Calculated properties

Compound  Symmetry  Case  experiment  Theory  Remark  Result
monoclinic In<sub>4</sub>As<sub>2</sub>NP  No. 8  -  -  DFT-PBEsol  without LO-TO splitting  highest zone-center phonon 452 cm-1
monoclinic TiCu<sub>2</sub>Al<sub>3</sub>  No. 6  -  -  optPBE-vdW  -  formation energy -0.23 eV/atom
hexagonal ordered V<sub>2</sub>In<sub>0.5</sub>Al<sub>0.5</sub>C  No. 187  -  -  DFT-r2SCAN  -  density of states within about 0.2 eV of the Fermi level 0.599 states/eV per atom
LiTaPtCd  F-43m  -  -  PET-OMat-S (machine-learned potential)  -  shear modulus (Hill average) 58.96 GPa; Young's modulus (Hill average) 156.0 GPa; elastic constant C11 187.8 GPa; elastic constant C12 126.4 GPa; elastic constant C44 91.08 GPa; Poisson's ratio (Hill average) 0.323
trigonal Mn<sub>2</sub>RuC<sub>6</sub>As<sub>6</sub>  No. 162  -  -  DFT-HSE06  -  formation energy 1.21 eV/atom
orthorhombic TaPt  No. 63  -  -  DFT-PBEsol  -  volume 16.3 Å³/atom
monoclinic ordered CuGaS<sub>0.5</sub>Te<sub>1.5</sub>  No. 5  +3.6% shear strain between [100] and [010]  -  r²SCANh  -  computed smallest direct gap 1.378 eV; energy relative to the unstrained cell 4.322 meV/atom; shear stress 1.548 GPa
tetragonal HfTiSi  No. 139  -  -  DFT-HSE06  without LO-TO splitting  highest zone-center phonon 356 cm-1
tetragonal ScZrCuZn  No. 99  -  -  DFT-r2SCAN  -  Drude plasma energy (along c) 2.917 eV; resistivity times mean free path, ρλ (mean over directions) 15.29 10⁻¹⁶ Ω m²; resistivity times mean free path, ρλ (in the basal plane) 13.01 10⁻¹⁶ Ω m²; resistivity times mean free path, ρλ (along c) 23.49 10⁻¹⁶ Ω m²
monoclinic HfPtS<sub>2</sub>Se<sub>2</sub>  No. 8  on the lattice of TiPtS2Se2  -  HSE03  -  computed band gap 0.54 eV
orthorhombic InAu<sub>2</sub>Sb  No. 47  -  -  OFR2  -  mean Fermi velocity 10.24 10⁵ m/s
Mo<sub>2</sub>AlC MAX phase  -  -  -  DFT-r2SCAN  without LO-TO splitting  highest zone-center phonon 657 cm-1
tetragonal LaAuGa<sub>2</sub>Al<sub>4</sub>  No. 123  -  -  DFT-HSE06  -  bulk modulus 89 GPa
cubic TiTaVRh  No. 216  -  -  PET-OMAD-S (machine-learned potential)  -  longitudinal speed of sound in a polycrystal 4.949 km/s; transverse speed of sound in a polycrystal 2.323 km/s; elastic Debye temperature 316.7 K
SrMg2SnSi  I4mm  -  -  DFT-PBEsol  without LO-TO splitting  highest zone-center phonon 310 cm-1
trigonal CdTiSeO<sub>6</sub>  No. 149  -  -  B3LYP  -  bulk modulus 126 GPa
rhombohedral Fe<sub>2</sub>Ni<sub>2</sub>Al  No. 166  -  -  HSE12s  -  magnetic moment 1.68 μB/atom
orthorhombic NbRuIrCo  No. 47  -0.8% biaxial strain in the (001) plane  -  HSE03+SOC  -  density of states within about 0.2 eV of the Fermi level 0.517 states/eV per atom; mean Fermi velocity 5.395 10⁵ m/s; energy relative to the unstrained cell 2.868 meV/atom; mean in-plane stress, positive in tension -4.295 GPa
trigonal BaBiAsO<sub>6</sub>  No. 149  -  -  DFT (LDA)  -  lowest optical phonon at the zone centre (negative if imaginary) 96.19 cm⁻¹; mean electronic relative permittivity 4.192; long-wavelength refractive index (mean over directions) 2.047; birefringence (extraordinary less ordinary index) -0.306
monoclinic K<sub>2</sub>MoO<sub>2</sub>S<sub>2</sub>  No. 15  -  -  DFT-r2SCAN  -  formation energy -1.72 eV/atom
tetragonal MoB  No. 141  +0.8% biaxial strain in the (100) plane  unstrained MoB (I41/amd): volume 10.23 Å³/atom (diffraction)  DFT-r2SCAN  -  volume 10.4 Å³/atom
Sr5AsP7  Cm  -  -  DFT-PBEsol  -  formation energy -0.90 eV/atom
rhombohedral AlP<sub>3</sub>  No. 166  -  -  DFT-PBEsol  -  bulk modulus 80 GPa
tetragonal Mg<sub>4</sub>Hg<sub>3</sub>O<sub>7</sub>  No. 139  -  -  DFT-r2SCAN  -  volume 12.0 Å³/atom
Sc3CoIn2  P4/mmm  +1.2% biaxial strain in the (110) plane  -  DFT-PBEsol  -  lowest optical phonon at the zone centre (negative if imaginary) 70.59 cm⁻¹
rhombohedral CaGeIn<sub>4</sub>Se<sub>8</sub>  No. 160  -  -  DFT-r2SCAN  -  formation energy -0.77 eV/atom
Ga4Al3Sb7  R3m  -  -  DFT-PBEsol  without LO-TO splitting  highest zone-center phonon 325 cm-1
stannite Cu<sub>2</sub>CdGeTe<sub>4</sub>  -  -1.6% uniaxial strain along [001]  -  DFT-PBEsol  without LO-TO splitting  highest zone-center phonon 221 cm-1
cubic Sr<sub>3</sub>MgO  No. 221  -  -  DFT-r2SCAN  -  formation energy -1.17 eV/atom
trigonal NbWMo  No. 156  -  -  r²SCAN+SOC  -  density of states within about 0.2 eV of the Fermi level 0.462 states/eV per atom; mean Fermi velocity 7.544 10⁵ m/s
trigonal Mn<sub>2</sub>PtNi<sub>9</sub>  No. 164  -  -  SOGGA11  -  density of states within about 0.4 eV of the Fermi level 1.446 states/eV per atom; spin polarisation near the Fermi level -23.43 %; largest spin moment on one atom 3.421 μB; energy of mixing from MnNi3 and PtNi3 in the Pm-3m structure 6.288 meV/atom
cubic Rb<sub>3</sub>SO<sub>4</sub>F  No. 215  -  -  SevenNet-l3i5 (machine-learned potential)  without LO-TO splitting  highest zone-center phonon 1026 cm-1